Sc3Cd in P63/mmc, (0001) surface, 10.4 Å film by PBE → computed VBM–CBM gap 0.00 eV
CuPt-ordered Ga2PAs, (11-20)-oriented surface, 5.9 Å thick by HSEsol → computed VBM–CBM gap 0.80 eV; vs observed: bulk Ga2PAs (alloy, F-43m): band gap = 2.0 eV (300 K)
ScB2N3 in C2/m, monoclinic, (110)-oriented surface, 7.6 Å thick by PBEsol → computed VBM–CBM gap 2.14 eV
BiYCd2O4Br2 in Pm, monoclinic by BLYP → computed VBM–CBM gap 2.90 eV
Sr2SeS in P4/mmm, tetragonal by LAK → computed VBM–CBM gap 2.99 eV
wurtzite CdTe in P63mc, (10-10) surface, 12.1 Å film by HSE06@PBE → computed VBM–CBM gap 1.82 eV; vs observed: CdTe (P63mc): band gap = 1.47 eV (film, UV-Vis absorption)
low cristobalite (silica), (001)-oriented surface, 8.9 Å thick by WC → computed VBM–CBM gap 3.97 eV; vs observed: bulk SiO2 (amorphous, fused silica): band gap = 9.0 eV (298 K)
Hf3TiO8 in Immm, (010) surface, 10.1 Å film by optB88-vdW → computed VBM–CBM gap 2.22 eV
ZrHfN2 in C2/m, monoclinic, (010)-oriented surface, 7.9 Å thick by vdW-DF-cx → computed VBM–CBM gap 0.00 eV
TlNaGeF6 in F-43m, cubic, (110)-oriented surface, 11.7 Å thick by LDA → computed VBM–CBM gap 5.07 eV
TiZrHfSiO8 in I-4m2, tetragonal by GW (G0W0@PBE) → computed VBM–CBM gap 5.87 eV
ScAgS2 in R3m, rhombohedral, (11-20)-oriented surface, 5.6 Å thick by HSE06 → computed VBM–CBM gap 2.76 eV
SnPb3I8 in P2/m, monoclinic, atomically thin sheet, 2 monolayers by LDA → computed VBM–CBM gap 2.01 eV
palladium diphosphide in C2/c, monoclinic by WC → computed VBM–CBM gap 0.22 eV; vs observed: band gap = 0.65 eV
NaCsH2O2 in Pm, monoclinic by PBE → computed VBM–CBM gap 2.60 eV
PtMnS4 in P2/m, monoclinic by PBE → computed VBM–CBM gap 0.00 eV
InAlCO in P3m1 by PBE+D3(BJ) → computed VBM–CBM gap 0.00 eV
Zr2SiGe in Pmn21, (010) surface, 14.0 Å film by r2SCAN → computed VBM–CBM gap 0.00 eV
HfZr2N3 in Pmmn, (010) surface, 4.6 Å film by PBE → computed VBM–CBM gap 0.00 eV
Sb4SeTe5 in C2/m, monoclinic, atomically thin sheet, layer count 1 by HSEsol → computed VBM–CBM gap 0.87 eV
MoGaAs in I4mm by RPBE → computed VBM–CBM gap 0.00 eV
M'-yttrium tantalate in P2/c, monoclinic, (010)-oriented surface, 16.3 Å thick by PBEsol → computed VBM–CBM gap 4.11 eV; vs observed: YTaO4 (P2/c): optical gap = 5.1 eV (at an unstated temperature, from absorption and luminescence, on a powder)
Sn3Se5S in R3, rhombohedral by LDA → computed VBM–CBM gap 0.33 eV; vs observed: Sn3Se5S (alloy, P-3m1): optical gap = 1.41 eV (300 K, piezoreflectance)
GeSi7 in C2/m, monoclinic by HSE06@PBE → computed VBM–CBM gap 1.13 eV